First-principles data

Calculations on Dy4Ge6Ir7 (Im-3m) with r2SCAN meta-GGA yield a density of 13.89 g/cm3, a decomposition energy (negative if stable) of -83 meV per atom and a DOS(EF) of 0.30 per eV per atom.
Calculations on the (11-1) face of kyawthuite (BiO4Sb) with r²SCAN+rVV10 yield a γ_surf of 1.1 J/m2.
Calculations on CGaHf2 (P63/mmc) with phonons alone in r²SCAN, at 300 K yield a r2SCAN electron mean free path at 300 K of 9.8 nm.
Calculations on Ag2Ga2TeSe3 (C2) with AMSET without the carriers' screening of phonons (r²SCAN's bands fitted to HSE06's, with spin-orbit coupling) yield a relative contribution of polar optical phonons to electron scattering in the pure crystal at 600 K of 93 %, an AMSET peak σS² along the most favourable axis divided by σS² along the least favourable axis at equal n-type doping and 600 K of 1.1, a peak n-type thermoelectric power factor S²σ at 600 K along the most favorable axis, from AMSET of 6.0 μW/(cm K²), an n-type electrical conductivity from AMSET at a carrier density of 10¹⁹ cm⁻³ and T = 600 K of 285 S/cm and an AMSET carrier mobility at an n-type doping level of 10¹⁹ cm⁻³ and T = 600 K of 178 cm²/Vs.
Calculations on double perovskite Ba2MgWO6 (Fm-3m) with r²SCAN0 yield a static εr of 20. Experiment gives it a static permittivity of 19 (complex perovskite, at microwave frequency).
Calculations on Ge2Pt (Pnnm) with r2SCAN meta-GGA yield a ratio of the two largest principal plasma energies (smaller/larger) of 0.76, an integrated solar absorptance A_sol of an optically flat surface of 49 %, a visible light transmission (VLT) at 10 nm film thickness of 27 %, a plasmonic FOM (−Re ε/Im ε) at 633 nm of 0.00, a reflectivity at 633 nm of 41 % and a polarization contrast in reflectance at 633 nm of 10 points.
Calculations on Sr4TlSn3 (Pmm2) with r2SCAN meta-GGA yield a density of 5.36 g/cm3, a decomposition energy (negative if stable) of -9 meV per atom, an energy of cohesion of 3.12 eV/atom and a DOS(EF) of 0.26 per eV per atom.
Calculations on Ga4GeSb2Te (I-42m) with HSE06 hybrid DFT yield a theoretical Eg (direct) of 0.91 eV and a theoretical fundamental gap including spin–orbit effects of 0.69 eV.
Calculations on Al4O8Ti (C2/m) with Boltzmann equation in r²SCAN yield an off-diagonal share of the lattice thermal conductivity at 600 K from r2SCAN Boltzmann transport of 13.00 %, a κL anisotropy (max/min) at 600 K from the r²SCAN phonon BTE of 2.71, a lowest principal lattice thermal conductivity at 600 K from the phonon Boltzmann equation with r2SCAN force constants of 5.27 W m-1 K-1, a r2SCAN BTE mode-averaged phonon linewidth normalized by frequency at 600 K of 3.09 % and a κl,avg at T = 600 K (r²SCAN) of 8.76 W m-1 K-1.
Calculations on Bi2MgO6 (P42/mnm) with HSE06 hybrid DFT yield a theoretical Eg (direct) of 1.04 eV and a theoretical fundamental gap including spin–orbit effects of 1.09 eV. Measurements on Bi2MgO6 (P42/mnm) find an optical gap of 1.61 eV (diffuse reflectance) and an optical gap of 1.8 eV (at an unstated temperature, on a degenerate n-type polycrystal).
Calculations on Hf2O6Ti (P42/mnm) with TASK yield an excess of the minimum direct energy gap over Eg (DFT, TASK functional) of 0.00 eV.
Calculations on F6MgNi2 (P-31m) (temperature: 300) with HSE06 hybrid DFT yield a HSE06-BTE ratio of four-phonon to total scattering for heat-conducting modes at T = 300 K of 6.0 % and a Λ at κ_cum/κL = 0.5 (HSE06 phonon BTE, 300 K) of 18.2 nm.
With r²SCAN+U, we obtain for Ca2Mn(OH)6 (P21/c) a density of 2.89 g/cm3 and a decomposition energy (negative if stable) of 14 meV per atom.
With Boltzmann equation in r²SCAN, we obtain for Ca4O6Ru (R-3c) an off-diagonal share of the lattice thermal conductivity at 300 K from r2SCAN Boltzmann transport of 12.00 % and a r2SCAN BTE mode-averaged phonon linewidth normalized by frequency at 300 K of 2.10 %.
Calculations on CuAu-type As2GaIn with r²SCAN+rVV10 yield a bulk modulus B of 66 GPa.
Calculations on antiperovskite IrMn3N with r2SCAN meta-GGA yield a shear modulus of elasticity of 106 GPa and a Young modulus of 264 GPa.
With r2SCAN meta-GGA, we obtain for Cr5Mo (Cmmm) a largest atomic magnetic moment of 2.56 Bohr magnetons, a spontaneous magnetization of 0.02 T, an abs(P(EF)) of 1 % and a ferromagnetic stabilization energy relative to the lowest competing magnetic order of -236 meV per magnetic atom.
With r2SCAN meta-GGA, we obtain for STi3 (Cmcm) a theoretical bandgap energy of 0.0 eV. When STi3 (phase not stated) is measured, the band gap is 0 eV (metallic, no gap).
With r²SCAN+U, we obtain for rutile CoF2 a bulk modulus B of 116 GPa. In experiments on it, the bulk modulus is 108.7 GPa.
Calculations on Zn2PI (I-42d) with strained cells' stresses (r²SCAN) yield a longitudinal modulus used as AMSET input of 72 GPa.
Calculations on Ge2RuY2 (C2/m) with DFT-LDA yield a magnetization M of 0.0 μB/atom.
With r²SCAN+rVV10, we obtain for orthorhombic GaO3Pr a volume of 12 Å3/atom.
With r2SCAN meta-GGA, we obtain for La2O10RbTaTi2(001) (P4mm) (remark: may be polar) a γ_surf of 1.3 J/m2.
Calculations on BaCrO7P2 (P-1) with r2SCAN meta-GGA yield an E(first peak) − E(first inflection) of 2.3 eV.
With r2SCAN meta-GGA, we obtain for Al2Os (I4/mmm) a bulk modulus B of 206 GPa.
Calculations on HfNTi2 (Cmmm) with r²SCAN, with independent particles yield a film extinction coefficient at 365 nm of 2.21 and a film refractive index at 365 nm of 2.23.
With r2SCAN meta-GGA, we obtain for Ta2Ga (I4/mcm) a bulk modulus B of 204 GPa.
With r2SCAN meta-GGA, we obtain for Ga2Se2Te (I41md) a theoretical Kane energy parameter of the lowest vertical band-to-band transition of 0.15 eV.
With r2SCAN meta-GGA, we obtain for BSi2Ti6 (P-62m) a resistivity ρ at 300 K of 28 μΩ·cm.
Calculations on Cd3I2 (C2/m) with HSE06 hybrid DFT yield a HSE06 maximum zone-center phonon frequency without the non-analytical term correction of 191 cm-1, a Raman scattering efficiency of the strongest peak above 50 cm⁻¹ (HSE06) of 8946.8 10⁻⁹ per cm and steradian, a total Raman scattering efficiency above 50 cm⁻¹ (HSE06, LO modes excluded) of 16815.5 10⁻⁹ per cm and steradian, a fraction of the total integrated Raman intensity in the strongest peak (HSE06) of 53 % and a wavenumber of the most intense Raman band calculated with HSE06 of 69 cm-1.
With r2SCAN meta-GGA, we obtain for the (221) surface of Mo3Ir (Pm-3n) a work function Φ of 4.3 eV.
Calculations on Na2O4RbTa (I-42m) with r2SCAN meta-GGA yield a bulk modulus B of 43 GPa.